We ran GLLB-SC on Y$_2$ScGaAlN$_5$ (#8) and found that its calculated minimum direct band gap is 3.044 eV.

When WTaSe$_3$Te (#156) ((0001) biaxial strain, ε = -1.2%) is calculated with DFT-PBE, the D(E) averaged from about 0.2 eV below to about 0.2 eV above E$_F$ is 0.478 states/eV per atom.

We ran GFN1-xTB (tight binding) on In2GaAlP4 (I-4) (-1% biaxial strain in the (100) plane) and found that its average volume per atom is 24 Å³ per atom.

In the lab, unstrained BN (hexagonal, AA' stacking, P63/mmc) shows a highest zone-centre phonon of 1367 cm⁻¹ (infrared spectroscopy). We ran DFT-PBEsol on w-BN (P63mc) (+1.12% shear strain between [1-100] and [11-20]) (remark: without LO-TO splitting) and found that its maximum zone-center phonon frequency (no LO-TO splitting) is 1117 cm⁻¹.

We ran DFT-PBEsol on RuCo$_2$NiSi$_8$ (#160) (P = 5 GPa) and found that its D(E) averaged from about 0.4 eV below to about 0.4 eV above E$_F$ is 0.304 states/eV per atom.

We ran GW (G0W0 from PBE) on Al2Se2ClBr (Pmm2) (+1.2% biaxial strain in the (001) plane) and found that its calculated minimum direct band gap is 2.660 eV.

We ran PET-OMat-S (machine-learned potential) on CuCo$_5$S$_8$ (#216) ((111) biaxial strain, ε = +0.5%) and found that its average volume per atom is 15 Å³ per atom.

Experimentally, unstrained SrTiO3 (Pm-3m) has a volume of 11.85 Å³/atom (diffraction). When cubic strontium titanate (#221) (uniaxial [111] strain of +2.25%) is calculated with DFT-PBEsol, the average volume per atom is 12 Å³ per atom.

Experimentally, GaP0.5As0.5 (alloy, F-43m) has a band gap of 2.05 eV. We ran DFT (LDA) on CuPt-ordered Ga$_2$PAs (#160) and found that its calculated VBM–CBM gap is 0.4 eV.

When Hf$_2$Zr$_3$C$_5$ (#166) is calculated with PET-OMAD-S (machine-learned potential), the minimum optical phonon frequency ω$_{min}$ at the Γ point (imaginary modes negative) is 84.25 cm⁻¹.

We ran GFN1-xTB (tight binding) on SiGe (#44) and found that its bulk elastic modulus is 77 GPa.

When MoReTe$_4$ (#8) is calculated with r²SCAN+rVV10 (remark: doubtful: it includes the strain energy of another functional's geometry), the ΔH$_f$ is -0.1 eV atom⁻¹.